DFT results

PET-OMat-S (machine-learned potential) predicts that WN in P63mc has a volume of 11.9 Å³ per atom. In the lab, WN (P-6m2) shows a volume of 10.23 Å³/atom (diffraction).
PET-OMAD-S (machine-learned potential) predicts that rock salt indium nitride in Fm-3m, #225 has an energy relative to wurtzite of 162.6 meV atom⁻¹.
PBE predicts that Ni2Cu2CdGe in P-6m2 has a formation enthalpy of 0.01 eV atom⁻¹.
PBE gives double perovskite Cs2NaYBr6 (remark: without LO-TO splitting) a highest optical phonon frequency at Γ of 197 1/cm.
PET-OMat-S (machine-learned potential) predicts that MgMnTe2 in P3m1, #156 has a volume of 33.4 Å³ per atom.
PW91 predicts that monoclinic hafnium oxide in P21/c, #14 ((001) in-plane biaxial strain of +2%) has a computed minimum direct band gap of 3.934 eV. Measurements on unstrained HfO2 (monoclinic, P21/c) find a smallest direct gap of 5.61 eV (powder, 300 K, diffuse reflectance).
PBE gives NaAlTe2 in I4/mcm (+4.5% uniaxial strain along [100]) an effective mass of electrons of 0.30 m0.
rev-vdW-DF2 predicts that CdAl2SnO6 in P-3m1 (remark: without LO-TO splitting) has a highest optical phonon frequency at Γ of 845 1/cm.